Computed values

Formula & Symmetry & observed & Functional & Remark & Result \\
\hline
3R-gallium selenide & - & band gap 2.0 eV & HSE06 & - & calculated direct gap E_g^dir 1.61 eV \\
Ag2RuO4 & Fd-3m & - & r²SCAN & - & calculated direct gap E_g^dir 0.13 eV \\
cesium cobalt trichloride & #194 & - & HSE06 & - & calculated direct gap E_g^dir 4.29 eV \\
barium erbium oxide (Ba3Er2O6) & #63 & - & HSE06 & 4f levels left out & calculated direct gap E_g^dir 3.96 eV \\
ordered CsSe0.25S0.75 & #25 & - & HSE06 & - & calculated direct gap E_g^dir 2.74 eV \\
BaGeWN4 & I-4 & - & HSE06 & - & calculated direct gap E_g^dir 4.18 eV; density 5.82 g/cc; formation energy with respect to competing phases -31 meV per atom \\
strontium mercury tungsten oxide (Sr2HgWO6) & #14 & - & HSE06 & - & calculated direct gap E_g^dir 3.37 eV \\
lutetium silver tantalum oxide (Lu2AgTaO6) & #146 & - & r²SCANh & - & calculated direct gap E_g^dir 4.39 eV; density 9.04 g/cc; formation energy with respect to competing phases 62 meV per atom \\
mercury chloride (Hg3Cl2) & #205 & - & HSE06 & - & calculated direct gap E_g^dir 3.21 eV \\
Cs2Fe2O3Se & #186 & - & r²SCAN & - & calculated direct gap E_g^dir 2.42 eV \\
silver copper fluoride (AgCuF5) & #2 & - & HSE06 & - & calculated direct gap E_g^dir 2.16 eV \\
NiSeS & #29 & - & HSE06 & - & calculated direct gap E_g^dir 1.22 eV \\